rhombohedral barium metatitanate, +3% strain along [0001], no Poisson relaxation
functional: PW91
CBM effective mass: 1.31 m0
observed: BaTiO3 (P4mm): electron mass = 6.5 m_e (n-type)

ordered In0.5Ga0.5P in P-4m2, constrained to the InAlP2 lattice
functional: LDA
CBM effective mass: 0.07 m0
observed: In0.5Ga0.5P (alloy, F-43m): electron mass = 0.092 m_e (film, optically detected cyclotron resonance)

zirconium(IV) selenide in P4_2/nmc
functional: PBE
remark: doubtful: the result may have an error that comes from the set-up or the analysis
CBM effective mass: 0.20 m0

Ga2InYO6 in R3
functional: PBEsol
CBM effective mass: 0.27 m0

PbZn2GeO6 in R3
functional: mBJ
CBM effective mass: 0.30 m0

AlGa2N3 in Cmc2_1
functional: LDA
CBM effective mass: 0.23 m0

ordered Zr0.25Hf0.75O2 in C222
functional: LDA
CBM effective mass: 0.62 m0

AgLi5O2S in P4/mmm, -1.5% strain applied along the [100] axis
functional: PBE
remark: doubtful
CBM effective mass: 0.79 m0